First-principles data

formula; symmetry; case; functional; remark; result; expt.
ZrSnS4; -; sheet, +1.6% uniaxial strain in its plane, at right angles to a shortest lattice vector; LDA; -; ionization energy 6.74 eV; -
CsF3Sn; Pm-3m, No. 221; -; LDA; -; volume 20.0 Å³ per atom; CsF3Sn (P21/c): volume = 22.72 Å³/atom (296 K, diffraction)
SI2; P42/mnm; -; r2SCAN+D3(BJ); -; calculated smallest direct gap 1.267 eV; -
Hg2MgZn3Se6; P1; P1 order with 43% unlike pairs; PBE; -; formation energy -0.65 eV per atom; -
Sn2Pb3Si3; R3m; +1% biaxial strain in the (0001) plane; PET-MAD-S 1.6 (machine-learned potential); -; "energy relative to the unstrained cell 1.894 meV/atom; mean in-plane stress, positive in tension 0.921 GPa"; -
AsCs2I6Li; P4/mmm, No. 123; -; PBE+D3(BJ); -; density of states within about 0.2 eV of the Fermi level 0.349 states/eV per atom; -
ClPZr; P3m1, No. 156; under biaxial strain of -1.6% in the (0001) plane; HSE06@PBE; -; calculated smallest direct gap 2.583 eV; -
LaLuO3; P3m1; -; MACE-MPA-0 (machine-learned potential); -; lowest optical phonon at the zone centre (negative if imaginary) 81.35 cm⁻¹; -
Ga6AlInP8; Pm; +1.6% uniaxial strain along [010], other dimensions held; PBE; -; calculated smallest direct gap 1.211 eV; -
cassiterite (O2Sn); -; +3% uniaxial deformation along [001]; rigid-ion Morse (force field); -; lowest optical phonon at the zone centre (negative if imaginary) 169.2 cm⁻¹; -
t-HfO2; -; -1% uniaxial deformation along [001]; PBEsol; -; calculated band gap 4.57 eV; unstrained HfO2 (phase not stated): band gap = 5.93 eV
Nb8Ni2GaSi; P422; -; PET-OMat-S (machine-learned potential); -; formation energy -0.27 eV per atom; -
O6SnSr2Ti; P4/mmm, No. 123; -; mBJ; doubtful; hole mass (harmonic mean over directions) 1.354 m_e; -
Li16NbOP8Ta; R3, No. 146; under biaxial strain of +0.5% in the (0001) plane; PBEsol; -; electron effective mass 0.62 electron masses; -
MoSSe; -; two-dimensional (2D) nanosheet; HSE06; doubtful; electron affinity 4.38 eV; -
AlNb2O8Sc; C222, No. 21; +3.6% biaxial strain in (010), no Poisson relaxation; PET-OMat-S (machine-learned potential); -; "energy relative to the unstrained cell 41.15 meV/atom; mean in-plane stress, positive in tension 13.00 GPa"; -